Simulation summary

Q: What does r2SCAN give for MnNF in Pmn2$_{1}$ (at 4 GPa)?
A: The net spin moment is 0.00 μB/atom.

Q: What does MS1 give for PtAg in R$\bar{3}$m?
A: The mean density of states in a window of roughly ±0.2 eV centred on E$_{F}$ is 0.714 states/eV per atom and the average Fermi velocity is 5.071 10⁵ m/s.

Task: estimate the AM05 result for Cs$_{2}$CrClBr$_{5}$ in I4mm ((101)-layered antiferromagnetic order).
Answer: computed energy band gap 0.00 eV

Q: What does WC give for MgZn$_{2}$O$_{3}$ in P$\bar{3}$m1 ((0001) in-plane biaxial strain of +1.6%)?
A: The elastic strain energy is 4.796 meV per atom and the mean in-plane stress (negative in compression) is 5.299 GPa.

Q: What does DD-r2SCANH give for Na2InBO4 in I-4?
A: The computed energy band gap is 5.61 eV.

Task: estimate the HSE06 result for AgCuIn$_{2}$Se$_{4}$ in I$\bar{4}$2m.
Answer: computed direct band gap 0.624 eV
In the lab, AgCuIn2Se4 (alloy, I-42d) shows a band gap of 1.14 eV (film, optical absorption).

Task: estimate the HSE06 result for Ca$_{2}$AlCrF$_{10}$ in P$\bar{1}$ (at 6 GPa).
Answer: net spin moment 0.21 μB/atom

Q: What does PBEsol give for InNbO$_{4}$ in C2/c (in the BiNbO$_{4}$ lattice)?
A: The strong optical absorption onset E$_{onset}$ at 10 μm⁻¹ is 2.783 eV, the optical reflectance for 589 nm light is 21.14 %, the real part of the complex refractive index at 589 nm is 2.703, the absorption index k at 589 nm is 0.000, the real part of the complex refractive index at 193 nm is 2.044 and the absorption index k at 193 nm is 1.259.

Task: estimate the r2SCAN result for TiRh$_{2}$Al$_{5}$ in P2/m.
Answer: mean density of states in a window of roughly ±0.2 eV centred on E$_{F}$ 0.465 states/eV per atom

Task: estimate the PBEsol result for In$_{4}$AlP$_{4}$As in R3m ((11$\bar{2}$0) in-plane biaxial strain of -1%).
Answer: mean atomic volume 24.6 Å³/atom

Task: estimate the optB86b-vdW result for Ca3HgO in Pm-3m (remark: without LO-TO splitting).
Answer: maximum zone-center phonon frequency (no LO-TO splitting) 280 cm-1

Q: What does GW (G₀W₀@PBE) give for YCl3 in P63/m?
A: The computed direct band gap is 6.166 eV.

Q: What does MACE-MPA-0 (machine-learned potential) give for ScTe4 in P4/mcc?
A: The lowest zone-centre optic mode frequency (negative when imaginary) is 47.93 cm-1.

Q: What does r2SCAN give for NbTaCu2Al4 in C2?
A: The avg. NN distance at the Ta site (12 neighbors) is 2.777 Å.

Task: estimate the OFR2 result for Ba2FePtO6 in Fm-3m.
Answer: mean density of states in a window of roughly ±0.2 eV centred on E$_{F}$ 0.475 states/eV per atom, DOS spin polarization near E$_{F}$ -30.80 % and highest spin moment of any atom 3.721 μ_B

Task: estimate the r2SCAN result for BAl3P2As2 in Cmm2.
Answer: electron effective mass 0.23 mₑ

Q: What does OFR2 give for GdF$_{3}$ in P6$_{3}$/m?
A: The highest spin moment of any atom is 6.664 μ_B.

Q: What does HSE06+D3(BJ) give for VPtS$_{2}$Se$_{2}$ in Pm?
A: The highest spin moment of any atom is 1.286 μ_B.

Task: estimate the SCAN0 result for Sn$_{2}$PtS$_{3}$Se$_{3}$ in P3m1 ((0001) in-plane biaxial strain of -0.8%).
Answer: computed direct band gap 2.804 eV

Q: What does vdW-DF-cx give for MgSn$_{2}$Se$_{3}$ in C2/c (remark: doubtful: it includes the strain energy of another functional's geometry)?
A: The enthalpy of formation is -0.77 eV atom⁻¹.

Q: What does PBEsol+SOC give for TaMo2S4 in C2/m?
A: The computed energy band gap is 0.00 eV.

Q: What does HSE06+BSE give for Be$_{2}$F$_{3}$I in Cm (+1.5% strain along the [010] axis, no transverse cell relaxation)?
A: The binding energy of the first direct exciton is 1.536 eV, the lowest bright exciton energy is 4.696 eV and the refractive index at 589 nm including excitonic effects is 1.650.

Task: estimate the PET-OMat-S (machine-learned potential) result for Lu$_{2}$SSe$_{2}$ in Immm.
Answer: lowest zone-centre optic mode frequency (negative when imaginary) 66.43 cm-1

Q: What does MACE-MPA-0 (machine-learned potential) give for Co$_{3}$Cu$_{3}$Al$_{2}$ in Amm2 ((001) in-plane biaxial strain of -0.75%)?
A: The mean atomic volume is 11.7 Å³/atom.